PBEsol run on BaSrTiSnO6 (space group P4mm, no. 99), 1:1 superlattice finished: mass density = 6.245 g cm⁻³, nearest-neighbor distance averaged over all atoms = 2.140 Å, unit cell dimension a = 4.021 Å, c-axis length = 8.015 Å, average distance from Ba to its 12 nearest neighbors = 2.877 Å, average distance from Sr to its 12 nearest neighbors = 2.805 Å
PBE+D3(BJ) run on tin disulfide (SnS2), two-dimensional crystal, parallel bilayer, S-on-S stacking finished: unit cell dimension a = 3.658 Å, nearest-neighbor distance averaged over all atoms = 2.582 Å, height difference Δz between the highest and lowest atoms = 9.566 Å, distance between the centres of the two layers = 6.595 Å
PBEsol run on zinc-blende GaAs (space group F-43m) finished: isotropic shear modulus μ (Hill approximation) = 42.07 GPa, aggregate Young's modulus Y (VRH) = 104.7 GPa, elastic stiffness coefficient c11 = 107.4 GPa, elastic stiffness coefficient c12 = 48.66 GPa, elastic stiffness coefficient c44 = 53.52 GPa, VRH Poisson's ratio = 0.244; vs observed: shear modulus = 47 GPa (polycrystal, 298 K), Young's modulus = 119 GPa (single crystal), C11 = 118.8 GPa (single crystal, 300 K), C12 = 53.8 GPa (zinc blende, 300 K), C44 = 59 GPa (zincblende), Poisson's ratio = 0.25
r2SCAN run on Pd2NiPtGe4 (space group Pm, no. 6), 1:1 superlattice (remark: doubtful: it includes the strain energy of another functional's geometry) finished: formation energy from the elements = -0.40 eV/atom